DFT results

RPBE run on cubic AlSb, (110) surface, d_slab = 8.7 Å finished: theoretical band gap = 0.79 eV; vs experiment: bulk AlSb (F-43m): band gap 1.62 eV (300 K)
PBE+D3(BJ) run on CdI2-type SnSe2, nanosheet, 5 ML finished: ionization energy = 5.82 eV
rSCAN run on SrTiO3 (strontium titanium oxide) in P4/mmm, no. 123, Bi at the Ti position (Bi_Ti), doped at 1 in 8, biaxially strained by -0.75% in the (001) plane (remark: doubtful: it includes the strain energy of another functional's geometry) finished: substitution energy = 10.08 eV
LDA run on C in Fmmm, no. 69, nanosheet, 1-layer-thick film finished: cleavage energy = 0.16 J/m2
BLYP run on B1 ScS finished: formation energy = -1.95 eV/atom; vs experiment: formation enthalpy -413 kJ/mol (NaCl type, 298 K)
GGA-PBEsol run on Cu2SeSO8 in Amm2, no. 38 finished: net magnetic moment = 0.17 μB/atom
RPBE run on corundum-type Ti2O3 in R-3c, no. 167 (remark: doubtful) finished: density of states within about 0.4 eV of the Fermi level = 0.502 states/eV per atom
rev-vdW-DF2 run on Sn4S3Se in Pm, no. 6, nanosheet, 1-layer-thick film (remark: doubtful) finished: ionization energy = 4.48 eV
GGA-PBE run on PdSbTe in P213, (001) surface, 10.0 Å film finished: work function = 4.52 eV
GGA-PBE run on monoclinic ZrO2, (010) surface, d_slab = 7.9 Å finished: theoretical band gap = 2.04 eV; vs experiment: bulk ZrO2 (P21/c): band gap 5.5 eV
PET-OMAD-S (machine-learned potential) run on ScInAl2N4 in Pm finished: shear modulus (Hill average) = 71.68 GPa, Young's modulus (Hill average) = 187.2 GPa, highest zone-centre vibration of the computed cell = 710.0 cm⁻¹
PET-OMat-S (machine-learned potential) run on NiAs-type IrSn in P63/mmc, (10-10) surface, 10.4 Å film finished: surface energy = 1.10 J/m2
PBE+D3(BJ) run on HfZrTiSe6 (hafnium zirconium titanium selenide) in R3, no. 146, nanosheet, 1-layer-thick film finished: formation energy = -1.14 eV/atom
GGA-PBE run on Cs2SnI6 (cesium tin iodide) in Fm-3m, no. 225, Te at the I position (Te_I), 1 out of 24 (remark: doubtful: the moment doesn't fit the electron count, so bands are partly filled on this k-mesh) finished: net spin moment of the cell = 1.25 μB, largest spin moment on one atom = 0.488 μB
GGA-PBEsol run on Hf3Ru3As2P in P3, Si substituting for As (next to 3 Hf and 6 Ru), 1 in 6 finished: density of states within about 0.4 eV of the Fermi level = 0.491 states/eV per atom
LDA run on GeSi9 in R3m, no. 160, neutral vacant Si site (Va_Si) (site 1 of 9), 30-atom supercell, Si-rich conditions finished: formation energy = 3.50 eV
MACE-MPA-0 (machine-learned potential) run on TaW intermetallic in Cmmm, no. 65, neutral vacant Ta site (Va_Ta), 32-atom supercell, W-rich conditions finished: formation energy = 3.56 eV
PW91 run on MnSnO3 (manganese tin oxide) in R3c, no. 161, Bi at the Sn position (Bi_Sn), 1 out of 8 (remark: doubtful: it includes the strain energy of another functional's geometry) finished: substitution energy = 1.35 eV
PET-OMat-S (machine-learned potential) run on bcc Fe, (111) surface, d_slab = 8.1 Å finished: surface energy = 2.77 J/m2; vs experiment: Fe (δ, Im-3m): mean surface energy 2.22 J/m² (high temperature, near melting point)
GGA-PBEsol run on Ga5PAs4 in R3m finished: hole mass (harmonic mean over directions) = 0.098 m_e
r2SCAN+D3(BJ)-ATM+SOC run on HfSi2, (110) film, about 11 Å thick finished: density of states within about 0.2 eV of the Fermi level = 0.326 states/eV per atom
r²SCAN run on GeSiO4 in Cmmm, (010) surface, 6.1 Å film finished: ionization energy = 8.34 eV
PET-OMat-S (machine-learned potential) run on RuNiAgAl2 intermetallic in I4mm, no. 107 (remark: without LO-TO splitting) finished: highest zone-center phonon frequency = 335 cm-1
GGA-PBEsol run on Ni2Si in Pnma, (010) surface, 7.4 Å film finished: mean distance to the nearest neighbour = 2.282 Å, distance between the film's outermost nuclei = 5.666 Å, shortest distance between two atoms = 2.249 Å
HSE03 run on Sc2InAlN4 (scandium indium aluminum nitride) in Pmm2, no. 25 finished: theoretical widest gap near the Fermi level = 2.134 eV, theoretical gap between filled and empty levels = 2.134 eV
GGA-PBE run on tetragonal GeAs, (100) surface, d_slab = 16.8 Å finished: mean distance to the nearest neighbour = 2.521 Å, distance between the film's outermost nuclei = 14.78 Å, shortest distance between two atoms = 2.511 Å
GGA-PBEsol run on Pd3PtS4 (palladium platinum sulfide) in Fmmm, no. 69 finished: shear modulus (Hill average) = 23.18 GPa, Young's modulus (Hill average) = 65.41 GPa, highest zone-centre vibration of the computed cell = 431.6 cm⁻¹, energy of mixing from PtS and PdS in the P42/mmc structure = -0.825 meV/atom, Poisson's ratio (Hill average) = 0.411, longitudinal speed of sound in a polycrystal = 4.593 km/s
SevenNet-l3i5 (machine-learned potential) run on ZrTiSrBaO6 in F-43m, no. 216, Ta at the Ti position (Ta_Ti), 1 out of 4 finished: substitution energy = 0.39 eV
WC run on ferroselite (FeSe2), neutral Se interstitial (Se_i), supercell of 24 atoms finished: largest spin moment on one atom = 0.720 μB
SCAN run on rutile-type CaBr2, (001) surface, d_slab = 4.4 Å finished: ionization energy = 7.71 eV
GGA-PBEsol run on hessite (Ag2Te), Se at the Te position (Se_Te), 1 out of 8 finished: lattice constant a = 7.803 Å, lattice constant b = 4.380 Å, lattice constant c = 8.918 Å, mean distance from the doped site to its 8 nearest neighbours = 2.842 Å, change in volume per atom = -1.405 %
HSE run on ScGaN2 in P3m1, (11-20) surface, 10.1 Å film finished: theoretical band gap = 3.00 eV